DFT results

## tetragonal ordered Cd0.2Zn0.8Se in I-4m2
HSE06 with spin-orbit coupling where it matters, at 300 K results
hole density-of-states effective mass (HSE06): 0.65 m_e

## orthorhombic CaCu2O3 in Pmmn
r2SCAN+rVV10 results
compression modulus: 71 GPa

## monoclinic Hf3C2O(10-2) in C2/m
r2SCAN+rVV10 results
surface formation energy: 2.17 J/m²

## rhombohedral NaOCN (sodium cyanate) in R3m
r2SCAN+rVV10 results
volumetric mass density: 1.99 g/cm3
E_compound − E_competing phases: 97 meV atom⁻¹
crystal binding energy relative to isolated atoms: 5.18 eV per atom
experiment: density = 1.937 g/cm³ (F5_1 type)

## orthorhombic Tm3Al4 in Immm
r2SCAN results
volumetric mass density: 6.70 g/cm3
E_compound − E_competing phases: 38 meV atom⁻¹
density of states at the Fermi level: 0.46 per eV per atom

## tetragonal MnFe3Al4 in P4/mmm
r2SCAN results
max. atomic moment: 3.13 μ_B
magnetization: 0.07 T
abs((N_↑ − N_↓)/(N_↑ + N_↓)) at E_F: 2 %

## rhombohedral Sr3PbMgO6 in R-3c, spin-unpolarized
r2SCAN results
calculated min. direct gap: 3.32 eV

## orthorhombic Ba2GdCu2CoO7 in Pmmm
r2SCAN+U results
enthalpy of formation: -2.17 eV per atom

## LiHoW2O8 in C2/c
HSE06 results
remark: 4f levels left out
calculated bandgap energy: 5.00 eV

## trigonal SrFe2O6 in P-31m
r2SCAN+U results
calculated min. direct gap: 1.77 eV

## MgSn2As2 in R-3m
r2SCAN+rVV10 results
compression modulus: 56 GPa

## tetragonal SrHf4N5 in I4/m
r2SCAN results
minimum swap energy ΔE_swap over pairs of unlike atoms: -1.14 eV

## orthorhombic K2FeC4O4 in Fddd
r2SCAN results
atomic volume: 16.7 Å^3/atom
experiment: volume = 16.80 Å³/atom (diffraction)

## tetragonal ordered Ba0.5Sr0.5TiO3(001) in I4mm
r2SCAN results
remark: may be polar
surface formation energy: 1.32 J/m²

## BaZnGa3 in I4mm
r2SCAN results
volumetric mass density: 6.19 g/cm3
E_compound − E_competing phases: 13 meV atom⁻¹
crystal binding energy relative to isolated atoms: 2.85 eV per atom
density of states at the Fermi level: 0.39 per eV per atom

## BaSi4O9 in P321, interstitial Mg
r2SCAN, against HSE06's band edges results
depth of the donor charge transition level from the CBM: 1.00 eV
deepest defect level measured from the nearest band edge: 1.00 eV

## tetragonal Zr7WMo8O32 in I-42m
r2SCAN+U results
atomic volume: 10.5 Å^3/atom

## spinel cobalt gallate
r2SCAN results
shear modulus G: 80 GPa
Young's modulus (Y): 212 GPa

## Sc4PS2 in Cmcm, (023) surface
r2SCAN+rVV10 results
surface formation energy: 1.15 J/m²

## triclinic Lu7Nb8WC16 in P-1
r2SCAN results
net spin moment: 0.00 μ_B/atom

## rhombohedral Rb3CuSe2 in R-3c, face: (0 0 1)
r2SCAN+rVV10 results
{001} Wulff area fraction: 0.0 %

## orthorhombic Ta6W5Ir in Immm
r2SCAN results
shear modulus G: 112 GPa
Young's modulus (Y): 295 GPa

## tetragonal Ti4In2C in I41/amd
r2SCAN results
net spin moment: 0.20 μ_B/atom

## tetragonal Ti2GeO6 in P42/mnm, spin-unpolarized
r2SCAN results
enthalpy of formation: -2.79 eV per atom

## orthorhombic La3Ni2Sn3 in Cmcm
r2SCAN+rVV10 results
shear modulus G: 35 GPa
Young's modulus (Y): 90 GPa

## tetragonal Cu2MgGeSe4 in I-42m, neutral Cu monovacancy, copper chemical potential at its upper limit
r2SCAN results
defect formation energy: 0.32 eV

## monoclinic Sr3RhZn3 in C2/m
r2SCAN+rVV10 results
compression modulus: 36 GPa

## rhombohedral Mg2CdWO6 in R3
an optimally tuned hybrid with spin-orbit coupling results
calculated bandgap energy: 4.92 eV

## fresnoite-type Rb2V3O8
r2SCAN+U+rVV10, with faces that a learned potential relaxed and DFT didn't results
energy of formation of a 5 nm nanocrystal based on surface slabs optimised with an ML potential instead of DFT: -2.352 eV per atom

## trigonal Pd2CdIn2 in P-3m1
r2SCAN, for its lowest face results
surface formation energy per unit area: 0.95 J/m²
work function: 4.34 eV

## cubic ordered ZnTe0.25Se0.75(110) in P-43m
r2SCAN+rVV10 results
electron affinity E_ea calculated with a semilocal XC functional: 4.11 eV
ionisation potential from a semi-local functional: 5.72 eV

## tetragonal RbCuO(110) in I4/mmm
r2SCAN results
surface formation energy: 0.25 J/m²